K$_{7}$CuSc$_{8}$Cl$_{16}$F$_{16}$ [Fmm2, orthorhombic] by HSE => computed electronic band gap 3.87 eV
ZrNF [Pmmn] by HSE06+D3 => computed electronic band gap 3.19 eV
Cs$_{2}$LiScI$_{6}$ [P$\bar{3}$m1, trigonal] by HSE => computed electronic band gap 3.27 eV
RaBeSe$_{2}$ [C2/c, monoclinic] by r2SCAN+rVV10 => computed electronic band gap 2.73 eV
delafossite-type CuTaN$_{2}$ by TASK => computed electronic band gap 0.99 eV [experiment: band gap 1.5 eV (delafossite, powder, diffuse reflectance)]
LaPoI [P2$_{1}$/c, monoclinic] by an optimally tuned hybrid with spin-orbit coupling => computed electronic band gap 2.08 eV
YTaC$_{2}$ [Pmmn, orthorhombic] by r²SCAN => computed electronic band gap 0.00 eV
TlTaS$_{3}$ [Pnma, orthorhombic] by r2SCAN+rVV10 => computed electronic band gap 0.55 eV [experiment: band gap 0.78 eV (chain structure of edge-sharing double octahedra, powder, optical measurement)]
Sr$_{4}$SbCl$_{5}$ [Immm, orthorhombic] by HSE => computed electronic band gap 2.01 eV
ordered Cs$_{1.5}$Na$_{0.5}$MoO$_{4}$ [P$\bar{3}$m1, trigonal] by DD-r2SCANH with spin-orbit coupling => computed electronic band gap 8.14 eV
Li$_{2}$CaO$_{2}$ [P$\bar{3}$m1, trigonal] by DD-r2SCANH => computed electronic band gap 7.32 eV
YAuTe2 [R-3m] by HSE => computed electronic band gap 1.50 eV
Cs2NaSbI6 [P21/c] by HSE => computed electronic band gap 2.69 eV
HgSO$_{4}$ [Pmn2$_{1}$, orthorhombic] by HSE06+D3 => computed electronic band gap 3.33 eV [experiment: band gap 4.13 eV (298 K, UV-Vis-NIR transmittance)]
Ba$_{3}$Zn$_{6}$Si$_{4}$TeO$_{20}$ [C2/m, monoclinic] by HSE => computed electronic band gap 4.71 eV [experiment: Ba3Zn6Si4TeO20 (monoclinic): band gap 4.4 eV]
Li2ZrI6 [R-3] by HSE => computed electronic band gap 2.57 eV
NaCuO$_{2}$ [C2/m, monoclinic] by HSE => computed electronic band gap 2.52 eV
MgSnI$_{4}$ [P$\bar{3}$1m, trigonal] by HSE => computed electronic band gap 2.88 eV
Cu3BrCl2 [Imm2] by HSE => computed electronic band gap 2.34 eV
Tl2WO4 [P-3m1] by HSE => computed electronic band gap 4.02 eV
2H-CuScO$_{2}$ [P6$_{3}$/mmc, hexagonal] by HSE => computed electronic band gap 3.70 eV [experiment: CuScO2 (phase not stated): optical gap 3.3 eV]
CuGaCl4 [P222] by r²SCAN => computed electronic band gap 2.38 eV
CeZr2O6 [Pmmn] by r2SCAN+rVV10 => computed electronic band gap 2.57 eV
α-AgGaO2 [R-3m] by DD-r2SCANH with spin-orbit coupling => computed electronic band gap 2.51 eV [experiment: band gap 2.4 eV (α)]
NbIO6 [P21] by r2SCAN+D4 => computed electronic band gap 1.89 eV
ScInTe$_{2}$ [P$\bar{3}$m1, trigonal] by r2SCAN+rVV10 => computed electronic band gap 0.00 eV
ordered CdBr$_{1.5}$Cl$_{0.5}$ [R$\bar{3}$m, rhombohedral] by r2SCAN+rVV10 => computed electronic band gap 3.44 eV
K$_{2}$PdP$_{2}$ [I4$_{1}$/amd, tetragonal] by HSE => computed electronic band gap 1.30 eV
La(CN)3 [Fm-3m] by HSE => computed electronic band gap 5.75 eV
PbBrF [P4/nmm] by HSE => computed electronic band gap 3.51 eV
monoclinic GaTe [C2/m] by DD-RSH-CAM with spin-orbit coupling => computed electronic band gap 1.60 eV [experiment: band gap 1.7 eV (monoclinic)]
Pd$_{3}$Tl [Fm$\bar{3}$m, cubic] by r²SCAN => computed electronic band gap 0.00 eV